tetragonal Pd$_{3}$FeSc$_{4}$ (P4/mmm, No. 123) / DFT-r2SCAN / volume 17 Å³/atom
monoclinic Pd$_{3}$NiHf$_{3}$As$_{4}$ (Pm, No. 6) / DFT-r2SCAN / volume 17 Å³/atom
C7H3KN2O6 (C2/c) / r2SCAN+rVV10 / volume 11 Å³/atom; vs measured: volume = 12.21 Å³/atom (298 K, diffraction)
orthorhombic Pt$_{3}$RhNb (Cmcm, No. 63) / DFT-r2SCAN / volume 15 Å³/atom
tetragonal CuCa$_{2}$O$_{2}$Br$_{2}$ (I4/mmm, No. 139) / r2SCAN+U+rVV10 / volume 18 Å³/atom; vs measured: volume = 18.52 Å³/atom (diffraction)
Sc2SbAs (P63/mmc) / DFT-r2SCAN / volume 23 Å³/atom
rhombohedral GaTi$_{6}$C (R$\bar{3}$, No. 148) / DFT-r2SCAN / volume 16 Å³/atom
trigonal Sn$_{3}$Ba$_{9}$N$_{2}$ (P$\bar{3}$m1, No. 164) / DFT-r2SCAN / volume 37 Å³/atom
tetragonal RhAcAsN (P4/nmm, No. 129) / DFT-r2SCAN / volume 18 Å³/atom
tetragonal Fe$_{2}$Nb$_{2}$Y (I4/mmm, No. 139) / DFT-r2SCAN / volume 18 Å³/atom
tetragonal Al$_{2}$Ir$_{2}$MnTi$_{2}$Mg (P$\bar{4}$m2, No. 115) / DFT-r2SCAN / volume 15 Å³/atom
monoclinic IrNi$_{3}$Cr (P2$_{1}$/m, No. 11) / DFT-r2SCAN / volume 12 Å³/atom
tetragonal ZnCuSrGe$_{2}$ (I$\bar{4}$m2, No. 119) / DFT-r2SCAN / volume 19 Å³/atom
Ac2AgAu3 (Pmm2) / DFT-r2SCAN / volume 27 Å³/atom
monoclinic Ca$_{3}$Sr$_{4}$Ba$_{2}$ (C2/m, No. 12) / DFT-r2SCAN / volume 53 Å³/atom
tetragonal RhCeAsN (P4/nmm, No. 129) / DFT-r2SCAN / volume 17 Å³/atom
rhombohedral Y$_{8}$CAs$_{3}$Te$_{3}$ (R$\bar{3}$m, No. 166) / r2SCAN+rVV10 / volume 27 Å³/atom
monoclinic Co$_{2}$YRbCl$_{8}$ (C2/m, No. 12) / r2SCAN+U+rVV10 / volume 28 Å³/atom
orthorhombic TiLaN$_{2}$ (Pmmn, No. 59) / DFT-r2SCAN / volume 14 Å³/atom
monoclinic BiAu$_{5}$Pd$_{4}$ (C2/m, No. 12) / DFT-r2SCAN / volume 18 Å³/atom
tetragonal Zn$_{2}$TiGe (P4/mmm, No. 123) / DFT-r2SCAN / volume 15 Å³/atom
orthorhombic RhTi$_{7}$ (Immm, No. 71) / DFT-r2SCAN / volume 17 Å³/atom
ZrPd2P2 (P-3m1) / DFT-r2SCAN / volume 17 Å³/atom
monoclinic Sn$_{2}$AuLa$_{2}$ (C2/m, No. 12) / DFT-r2SCAN / volume 28 Å³/atom